First-principles data

compound & space group & system & functional & remark & calculated band gap [eV] & measured \\
\hline
ordered Mg0.2Zn0.8O & I-4m2, no. 119 & - & HSE06 & - & 2.8 & Mg0.2Zn0.8O (wurtzite, P63mc): band gap 3.58 eV (film, 300 K, UV-Vis transmittance and reflectance) \\
Cu2MgP2S6 & R3 & - & HSE06+D3 & - & 3.8 & - \\
Sb4Te2S & R-3m, no. 166 & - & r2SCAN+D4 & without spin-orbit coupling & 0.0 & - \\
ordered Al2CSe0.5S0.5 & I-4, no. 82 & start: r²SCAN & GW (G0W0@r2SCAN) & - & 2.7 & - \\
silver aluminum tin sulfide AgAlSnS4 & I-4, no. 82 & - & HSE06 & - & 2.8 & - \\
ZrBe16Ge15As32 & P-4 & - & r2SCANh & - & 1.3 & - \\
KBaAsO4 & Pnma, no. 62 & - & HSE06 & - & 6.0 & - \\
indium fluoride InF3 & R-3c, no. 167 & no spin & r2SCAN+rVV10 & - & 5.1 & InF3 (R-3c): band gap 8.2 eV \\
olivine LiMgPO4 & - & - & HSE06 & - & 7.6 & - \\
ordered Hg0.2Zn0.8Te & R3m, no. 160 & - & an optimally tuned hybrid with spin-orbit coupling & - & 1.4 & - \\
strontium titanium oxide Sr4Ti3O10 & I4/mmm, no. 139 & - & r2SCAN & - & 2.3 & Sr4Ti3O10 (I4/mmm): band gap 3.39 eV (film, 49.3 nm, in the basal plane, ellipsometry and reflectivity) \\
CaMg4Fe3P16O48 & P-1, no. 2 & - & r2SCAN+U & - & 3.6 & - \\
Ba3Ge4Ta6O26 & P-62m, no. 189 & - & HSE06 & - & 4.6 & - \\
ordered Ba0.5Ca0.5Nb2N4 & P-31m, no. 162 & - & HSE06 & - & 3.2 & - \\
Ag2GeTeS2 & Cc, no. 9 & - & HSE06 & - & 1.4 & - \\
CaTe2O5 & P21/c & - & an optimally tuned hybrid with spin-orbit coupling & - & 5.7 & - \\
InSbO3 & Pna21 & - & HSE06 & - & 3.6 & - \\
(NH4)2TiCl6 & Fm-3m, no. 225 & - & HSE06 & - & 3.4 & - \\
Y-Cu compound Y2Cu3 & Cmcm, no. 63 & - & r2SCAN & - & 0.0 & - \\
ReAl31Sb8As24 & R3m & - & HSE06 & - & 0.9 & - \\
silver copper aluminum telluride AgCuAl2Te4 & I-4, no. 82 & - & HSE06 & - & 2.1 & - \\
BaCO3 & R3m & - & HSE06 & - & 6.4 & - \\
yttrium copper telluride Y4CuTe3 & Cmmm, no. 65 & - & HSE06 & - & 0.0 & - \\
Cs2Sb3Te6 & C2/m & - & r2SCAN+rVV10 & - & 0.0 & - \\
strontium lead copper fluoride Sr8PbCu7F32 & Immm, no. 71 & - & r2SCANh & - & 3.4 & - \\
pyroxene-type BiGaO3 & - & - & HSE06 & - & 3.1 & - \\
thallium vanadium oxide Tl4V2O7 & P-3m1, no. 164 & - & DD-r2SCANH with spin-orbit coupling & - & 3.6 & - \\
Cs2Cu2ThS4 & C2/m & - & HSE06 & - & 2.0 & - \\
half-Heusler HoPtSb & - & - & HSE06 & 4f levels left out & 0.7 & - \\
indium chromium oxide In3CrO6 & R-3, no. 148 & - & r2SCAN+U+rVV10 & - & 1.8 & - \\
niobium nitride Nb3N2 & C2/m, no. 12 & - & HSE06 & - & 0.0 & - \\
NaSrHfNbO6 & F-43m & - & HSE06 & - & 4.0 & - \\